Crystal, Symmetry, Method, Remark, Formation enthalpy [eV/atom], measured
GaLaBaO₄, "I4mm, #107", MACE-MPA-0+D3(BJ) (machine-learned potential), -, -2.89, -
NbTaK₂O₆, "P4mm, #99", PBE, -, -2.61, -
Sn₆SbAs₃, "R3̄m, #166", PET-OMat-S (machine-learned potential), -, 0.16, -
SnCuAg₂, "Fm3̄m, #225", PBE, -, 0.11, -
RuCaO₂Se, "P4/mmm, #123", SevenNet-l3i5 (machine-learned potential), -, -1.14, -
Ba2TiPbO6, P4/mmm, PBE, -, -2.38, -
Ni₂TiZrSi₄, "Pm, #6", PBEsol, doubtful: it includes the strain energy of another functional's geometry, -0.66, -
PbGe₅C₆, "P3m1, #156", r2SCAN+D3(BJ), doubtful: it includes the strain energy of another functional's geometry, 0.57, -
GaAuTe₂, "P3̄m1, #164", r2SCAN, -, -0.05, -
α-Si₃N₄, -, RPBE+D3, doubtful: it includes the strain energy of another functional's geometry, -1.07, "formation enthalpy -828.7 kJ/mol (powder, 298.15 K, fluorine combustion calorimetry)"
InSc2Al3N6, Amm2, PBEsol, -, -1.20, -
PtTaTe₄, "P2/m, #10", optB88-vdW, -, -0.21, -
Hf₆CN₅, "P3̄m1, #164", WC, -, -2.01, -
TaGaCGe, "P3m1, #156", PBEsol, doubtful, 0.55, -
Nb₂CN, "Fd3̄m, #227", SevenNet-0 (machine-learned potential), -, -0.77, -
SbBP₂, "P3m1, #156", LDA, -, 0.07, -
PtNiGeSi, "Pm, #6", r2SCAN, doubtful: it includes the strain energy of another functional's geometry, -0.46, -
Mo₂WV₂C₅, "R3̄m, #166", PBEsol, -, -0.14, -
PtTaAs₂I₂, "Pm, #6", MS2, doubtful: it includes the strain energy of another functional's geometry, -0.15, -
AgCo₂Ni, "P4/mmm, #123", PET-OMat-S (machine-learned potential), -, 0.33, -
GaAl₂In₂P₅, "C2, #5", PBEsol, -, -0.39, -
CaCdGe, P-62m, PBEsol, -, -0.54, -
NiCrBa₂O₆, "P4/mmm, #123", PBE, -, -1.90, -
FeOsBi2I2, P2/m, SevenNet-0 (machine-learned potential), -, 0.32, -